Computed values

compound; space group; system; functional; remark; result; measured
gold; -; -; PBEsol; -; mean atomic volume 17.0 Å^3/atom; volume 16.88 Å³/atom (293 K, diffraction)
gallium antimonide(110) slab; -; 4.4 Å slab; revPBE; -; E_vac − E_VBM 4.78 eV; ionisation energy 4.91 eV ((110) face)
ordered Sn₀.₅Ge₀.₅Sb₂Te₄; P2/m; 2D sheet, N = 2 layers; r2SCAN; -; calculated minimum direct band gap 0.505 eV; -
PtTiSe₄; P3̄m1; neutral point defect V_Ti, supercell of 36 atoms; GFN1-xTB (tight binding); -; DOS within ~0.4 eV of E_F 0.806 states/eV per atom; -
InGaAl2N4; P-42m; -; MS2; -; "calculated maximum bandgap in the neighbourhood of the Fermi energy 2.045 eV; calculated E_gap (HOMO-LUMO) 2.045 eV"; -
B32 sodium thallide(001) slab; -; 5.8 Å slab; r²SCAN+SOC; doubtful; DOS within ~0.2 eV of E_F 0.725 states/eV per atom; -
BiSb₅Se₂Te₇; Cm; 2D sheet, 1L; r²SCAN+D3(BJ); -; directionally averaged hole effective mass (harmonic mean) 0.412 mₑ; -
Ca₃CTe; Pm3̄m; point defect Bi_Te, sublattice concentration 1/7; PBE; -; "cell length a 5.029 Å; doped-site bond distance d_avg, averaged over the 12 nearest neighbours 3.519 Å; relative change in mean atomic volume -0.252 %"; -
ordered Sn₀.₅Ge₀.₅O₂(100) slab; Cmmm; 6.5 Å slab; PBEsol; -; specific surface energy 1.00 J/m²; -
MoSi2-type Ti2Pd; I4/mmm; (110) surface, 6.6 Å film; PET-OMAD-S (machine-learned potential); -; specific surface energy 1.95 J/m²; -
Ni7Pt; Fm-3m; Au substituting for Ni (next to 12 Ni), 14.3% Au; PBE; -; "DOS within ~0.4 eV of E_F 1.506 states/eV per atom; spin polarization around the Fermi energy -60.27 %; M_tot per cell 3.934 μB; highest spin magnetic moment among all atomic sites 0.613 μB"; -
ordered Si₂.₅Ge₁.₅C; Cm; neutral point defect V_Ge (site 2 of 3), supercell of 30 atoms; r2SCAN; -; DOS within ~0.4 eV of E_F 0.137 states/eV per atom; -
zinc-blende gallium nitride(110) slab; -; 14.6 Å slab; WC; -; electron affinity χ 4.10 eV; GaN (wurtzite, P63mc): electron affinity 4.1 eV (298 K)
BiSbS₃; -; 2D sheet; MACE-MPA-0 (machine-learned potential); -; E_form -0.30 eV per atom; -
Ga₂InAs₃; Cmc2₁; -; PBEsol; -; mean atomic volume 24.4 Å^3/atom; -
Si2N2O; Cmc21; Ge substituting for Si, 1 in 12; PBEsol; -; "calculated maximum bandgap in the neighbourhood of the Fermi energy 4.641 eV; calculated E_gap (HOMO-LUMO) 4.641 eV"; -